| formula | symmetry | system | theory | remark | result | expt. |
|---|---|---|---|---|---|---|
| MnPS3 | - | sheet | r2SCAN | not the ground state | total magnetic moment per atom 1.00 μ_B/atom | - |
| Pt3Zn3Al2 | Pm | neutral Pt-on-Al antisite (13-fold site), 32-atom cell, from the pure elements | AM05 | doubtful: it includes the strain energy of another functional's geometry | E$_{f}$ 0.77 eV | - |
| Zr$_{6}$CN$_{5}$ | P2/m, #10 | O-for-N substitution (site 3 of 3), substituted fraction x = 1/10 | PBEsol | - | ΔE$_{sub}$ -1.57 eV | - |
| beta-indium monoselenide | - | two-dimensional (2D) nanosheet, 3-layer | LDA | - | electron affinity χ 5.09 eV | InSe (layered, R3m): electron affinity 4.45 eV (few layers) |
| CdCl2-type cadmium bromide | - | - | r2SCAN+D4 | - | calculated band-gap energy 3.37 eV | band gap 4.5 eV |
| CsCl-type rhodium aluminide | - | (110) facet, 10.6 Å thick film | LDA | doubtful: it includes the strain energy of another functional's geometry | surface energy σ 2.31 J/m² | - |
| ordered Ga$_{0.5}$Al$_{0.5}$N | R-3m, #166 | neutral vacant Al site, calculated in a cell of 32 atoms | PBEsol | - | average outward relaxation of the first-neighbor shell around the defect 0.103 angstrom; largest host-atom relaxation distance 0.115 angstrom | - |
| CoNiAl2 | P4/mmm | - | PET-OMat-S (machine-learned potential) | - | volume 11.8 Å³ per atom | - |
| PbGe | F-43m, #216 | - | PBE | - | volume 33.2 Å³ per atom | - |
| Sc$_{3}$In$_{2}$GaN$_{6}$ | C2, #5 | - | r2SCAN | - | calculated band-gap energy 2.27 eV | - |
| BaNCSCl | P2$_{1}$/m, #11 | (010) facet, 4.6 Å thick film | PBE | - | ionization potential 6.41 eV | - |
| ordered Si$_{0.875}$Ge$_{0.125}$ | Cm, #8 | neutral antisite Ge on the Si sublattice (site 7 of 7), calculated in a cell of 32 atoms | revPBE | - | calculated widest gap in the density of states around E$_{F}$ 0.419 eV; calculated occupied-unoccupied gap 0.419 eV | - |
| HfTa$_{2}$C$_{3}$ | Immm, #71 | (001) facet, 4.8 Å thick film | r2SCAN | - | E$_{vac}$ − E$_{F}$ 4.25 eV | - |
| half-Heusler ScPdSb | - | - | r2SCAN | - | volume 21.3 Å³ per atom | - |
| tolbachite (copper(II) chloride) | - | two-dimensional (2D) nanosheet, 4-layer | PBE+D3(BJ) | - | maximum atom-resolved spin moment 0.517 μB | - |
| GST124 (GeSb$_{2}$Te$_{4}$) | - | two-dimensional (2D) nanosheet | PBEsol | - | unit-cell parameter a 4.215 angstrom; vertical distance between the top and bottom atoms 10.75 angstrom | - |